First-principles data

| Compound | Symmetry | Case | Functional | Remark | Result | measured |
|---|---|---|---|---|---|---|
| α-cristobalite SiO2 | - | -1.5% uniaxial strain along [001], other dimensions held | Vashishta (force field) | without LO-TO splitting | highest optical phonon frequency at Γ 597 cm^-1 | unstrained SiO2 (P41212): highest zone-centre phonon 1196 cm⁻¹ (powder, infrared spectroscopy) |
| B2 RhAl | - | - | DFT (PBE) | - | bulk modulus B_0 194 GPa | - |
| monoclinic Hf2ZrSiO8 | Cm | - | PET-OMat-S (machine-learned potential) | - | atomic volume 13.0 A^3/atom | - |
| InGa5Te5Se | - | 2D sheet | DFT (PBE) | doubtful | IP 5.26 eV | - |
| 3R-AgScO2 | - | - | DFT (PBE) | - | computed band gap 2.24 eV | optical gap 3.8 eV (powder, diffuse reflectance) |
| CoNiBr4 | - | 2D sheet | DFT (PBE) | doubtful | lattice constant a 3.712 Å | - |
| monoclinic Sc5InN6 | C2/m | -0.5% biaxial strain in the (100) plane | WC | - | computed band gap 0.42 eV | - |
| tetragonal ordered PbZr0.5Ti0.5O3 | I4mm | -2.4% biaxial strain in the (001) plane | r2SCAN meta-GGA | - | computed band gap 2.66 eV | - |
| vacancy-ordered double perovskite K2SnBr6 | Fm-3m | - | HSE06 hybrid DFT | - | computed smallest direct gap 2.276 eV | - |
| tetragonal Cs2AgPCl6 | P4/mmm | at 6 GPa | DFT-LDA | - | DOS within ~0.2 eV of E_F 0.126 states/eV per atom | - |
| stannite Cu2ZnSnS4 | - | - | HSE06 hybrid DFT | - | computed smallest direct gap 1.012 eV | - |
| cubic SrO | Fm-3m | on the lattice of BaO | PBE+D3 | - | computed smallest direct gap 2.502 eV | unstrained SrO (NaCl type, Fm-3m): smallest direct gap 5.79 eV (single crystal, 2 K, direct gap at X point) |
| monoclinic NaCrO2 | C2/m | -4.5% biaxial strain in the (001) plane, other dimensions held | DFT-LDA | - | net spin moment 0.00 μB per atom | - |
| rhombohedral IrCo | R-3m | +1.6% uniaxial strain along [11-20] | DFT (PBE) | not the ground state | net spin moment 0.86 μB per atom | - |
| zinc-blende GeC | F-43m | +1% biaxial strain in the (001) plane | GW (G0W0@PBE) | - | computed band gap 2.09 eV | - |
| tetragonal CaPbTi2O6 | I-42m | - | DFT (PBE) | - | ρ_calc 6.094 g cm⁻³; average nearest-neighbor distance 2.090 Å; lattice constant a 5.496 Å; lattice constant c 7.921 Å; mean distance between the calcium site and the 12 closest atoms 2.770 Å | - |